- BSiPN4 (R3): DFT-r2SCAN computed energy gap 4.81 eV
- TlKH2Br4 (I422): MS1 mean atomic volume 29.2 A^3/atom
- Mn3HfP2 (I4mm), keeping the HfTi3P2 lattice: PBEsol+SOC density of electronic states g(E) within roughly 0.2 eV on either side of the Fermi level 0.634 states/eV per atom, maximum site-projected spin moment 3.416 μ_B, maximum absolute site-resolved orbital moment m_orb 0.031 μ_B
- BeO (P42/mnm), +2% biaxial strain in the (110) plane, other dimensions held: CAM-B3LYP computed direct band gap 12.18 eV [experiment: unstrained BeO (wurtzite, P63mc): band gap = 10.6 eV]
- GaInAl2AsSb3 (Amm2): vdW-DF2 lowest q = 0 optical phonon frequency ν_opt (minus sign if imaginary) 36.28 cm^-1
- BiNaTe2 (R-3m): DD-r2SCANH+SOC computed direct band gap 0.997 eV
- 15R-ZnS (R3m), +1.5% biaxial strain in the (0001) plane: DFT-PBEsol mean atomic volume 19.6 A^3/atom [experiment: unstrained ZnS (15-layer polytype, R3m): volume = 19.85 Å³/atom (diffraction)]
- SnSTe (I212121), uniaxially strained by -3% along [100]: DFT-HSE06 computed energy gap 1.78 eV